When GaAgGeSe4 in I-4, No. 82 is calculated with DFT (LDA), the average volume per atom is 23.5 Å3/atom. We ran DFT-PBEsol on Ni2Y3O6 in I4/mmm, No. 139 and found that its average volume per atom is 11.6 Å3/atom. We ran DFT-PBEsol on ordered In0.75Al0.25N in P-43m, No. 215 (-1% biaxial strain in the (001) plane) and found that its average volume per atom is 13.9 Å3/atom. We ran MACE-MPA-0 (machine-learned potential) on GaNiHf2 in P4/mmm, No. 123 and found that its average volume per atom is 17.2 Å3/atom. We ran DFT (LDA) on ZnHg3Se4 in Amm2 and found that its average volume per atom is 27.9 Å3/atom. When AgNa4F4Br in Cm, No. 8 is calculated with DFT-PBEsol, the average volume per atom is 16.0 Å3/atom. When MoP in P-6m2 (+1% biaxial strain in the (11-20) plane) is calculated with r²SCAN+rVV10, the average volume per atom is 14.5 Å3/atom. Experiment gives unstrained MoP (P-6m2) a volume of 14.35 Å³/atom (diffraction). When V2NbHfC4 in Pmm2, No. 25 is calculated with PET-OMAD-S (machine-learned potential), the average volume per atom is 10.2 Å3/atom. When Zn2Cd2SSe3 in P3m1, No. 156 is calculated with Stillinger-Weber (force field), the average volume per atom is 24.5 Å3/atom. We ran PET-OMAD-S (machine-learned potential) on cadmium silicon diarsenide in P-4m2, No. 115 and found that its average volume per atom is 23.9 Å3/atom. We ran BEEF-vdW on Pd2Au3NiCr2 in Fmmm, No. 69 and found that its average volume per atom is 16.1 Å3/atom. We ran DFT (LDA) on In3AlLa2Te6 in Cm, No. 8 and found that its average volume per atom is 32.1 Å3/atom. When InAlGa2PSb3 in Cm is calculated with hybrid DFT (HSE06), the average volume per atom is 28.1 Å3/atom. When CaPtLi2 in P4/mmm is calculated with DFT (r2SCAN), the average volume per atom is 19.4 Å3/atom. When normal spinel magnesium aluminium oxide (+1.2% uniaxial strain along [111]) is calculated with rigid-ion Morse (force field), the average volume per atom is 9.4 Å3/atom. As measured, unstrained MgAl2O4 (Fd-3m) has a volume of 9.45 Å³/atom (diffraction). We ran DFT-PBEsol on ZrHfN2O in I4mm, No. 107 and found that its average volume per atom is 17.3 Å3/atom.